Computed values

Calculations on RbK2InCl4 (space group No. 10) with hybrid DFT (HSE06) yield a lattice constant a of 7.887 Å, a lattice constant b of 4.560 Å, a lattice constant c of 7.928 Å, a density of 2.594 g/cm³, a mean distance to the nearest neighbour of 3.198 Å and a β of the conventional cell of 109.3 °.
Calculations on TaIrCoAl (space group R3m) with DFT-PBEsol yield a lattice constant a of 4.301 Å, a lattice constant c of 10.52 Å, a density of 13.56 g/cm³ and a mean distance to the nearest neighbour of 2.630 Å.
With hybrid DFT (HSE06), we obtain for ordered Cd0.75Zn0.25Se0.25Te0.75 (space group No. 160) a lattice constant a of 4.489 Å, a lattice constant c of 44.11 Å, a density of 5.593 g/cm³ and a mean distance to the nearest neighbour of 2.697 Å.
With DFT (r2SCAN), we obtain for carborundum (space group No. 24) a lattice constant a of 4.378 Å, a lattice constant b of 4.477 Å, a lattice constant c of 8.965 Å, a density of 3.031 g/cm³ and a mean distance to the nearest neighbour of 1.802 Å. Experimentally, SiC (phase not stated) has a density of 3.21 g/cm³ (300 K).
Calculations on ZrMoS2Te2 (space group P-6m2) with r²SCAN+rVV10 yield a lattice constant a of 3.555 Å, a lattice constant c of 13.15 Å, a density of 5.842 g/cm³ and a mean distance to the nearest neighbour of 2.653 Å.
Calculations on PbSb2O6-type strontium metaantimonate (space group No. 162) with DFT (r2SCAN) yield a lattice constant a of 5.292 Å, a lattice constant c of 5.401 Å, a density of 5.415 g/cm³, a mean distance to the nearest neighbour of 2.058 Å and a mean distance from Sb to its 6 nearest neighbours of 1.996 Å. Experimentally, SrSb2O6 (P-31m) has a = 5.272, c = 5.366 Å.
Calculations on GaAl3N3As (space group No. 8) (under an applied pressure of 4 GPa) with DFT (r2SCAN) yield a lattice constant a of 12.20 Å, a lattice constant b of 3.304 Å, a lattice constant c of 5.752 Å, a density of 4.289 g/cm³, a mean distance to the nearest neighbour of 1.959 Å and a shortest distance from N to its first shell of neighbours of 1.881 Å.
Calculations on Ca4Pt2FeNiN2 (space group I4/mmm) (+0.8% biaxial strain in the (001) plane) with DFT (r2SCAN) yield a lattice constant a of 7.069 Å, a lattice constant c of 7.117 Å, a density of 6.471 g/cm³, a mean distance to the nearest neighbour of 2.325 Å, a shortest distance from N to its first shell of neighbours of 1.777 Å and a longest distance from N to its first shell of neighbours of 1.781 Å.
With DFT (r2SCAN), we obtain for MoSnO4 (space group No. 198) a lattice constant a of 7.329 Å, a density of 4.701 g/cm³, a mean distance to the nearest neighbour of 1.832 Å, a shortest distance from O to its first shell of neighbours of 1.746 Å and a longest distance from O to its first shell of neighbours of 1.775 Å. Experimentally, it has a = 7.263 Å (powder XRD).
With DFT (r2SCAN), we obtain for SrCa2Ga4 (space group No. 71) (+1.2% (001) biaxial strain) a lattice constant a of 4.299 Å, a lattice constant b of 4.680 Å, a lattice constant c of 18.49 Å, a density of 3.988 g/cm³, a mean distance to the nearest neighbour of 2.841 Å and a strain normal to the (001) plane of -0.687 %.
With hybrid DFT (HSE06), we obtain for Mg2CdHgZn2Te6 (space group P2) a lattice constant a of 4.549 Å, a lattice constant b of 10.19 Å, a lattice constant c of 7.533 Å, a density of 5.984 g/cm³, a mean distance to the nearest neighbour of 2.765 Å and a β of the conventional cell of 90.09 °.
Calculations on Cu2ZnSnSe3Te (space group Cm) with DFT (r2SCAN) yield a lattice constant a of 8.232 Å, a lattice constant b of 8.170 Å, a lattice constant c of 7.111 Å, a density of 5.742 g/cm³, a mean distance to the nearest neighbour of 2.462 Å and a β of the conventional cell of 125.2 °.
Calculations on LaLiSTe (space group No. 166) with hybrid DFT (HSE06) yield a lattice constant a of 4.702 Å, a lattice constant c of 34.62 Å, a density of 4.592 g/cm³, a mean distance to the nearest neighbour of 2.815 Å, a shortest distance from Te to its first shell of neighbours of 2.810 Å and a longest distance from Te to its first shell of neighbours of 2.843 Å.
Calculations on rock-salt InSe (space group Fm-3m) with DFT (r2SCAN) yield a lattice constant a of 5.863 Å, a density of 6.387 g/cm³ and a mean distance to the nearest neighbour of 2.932 Å. Experiment gives InSe (phase not stated) a density of 5.55 g/cm³.
With DFT-PBEsol, we obtain for Pb3SSe2 (space group P-3m1) a lattice constant a of 4.268 Å, a lattice constant c of 10.45 Å, a density of 8.178 g/cm³ and a mean distance to the nearest neighbour of 3.004 Å.
With HSE06+D3, we obtain for Ga2TeSe (space group R3m) a lattice constant a of 3.933 Å, a lattice constant c of 25.51 Å, a density of 5.046 g/cm³, a mean distance to the nearest neighbour of 2.510 Å, a shortest distance from Se to its first shell of neighbours of 2.515 Å and a longest distance from Se to its first shell of neighbours of 2.515 Å.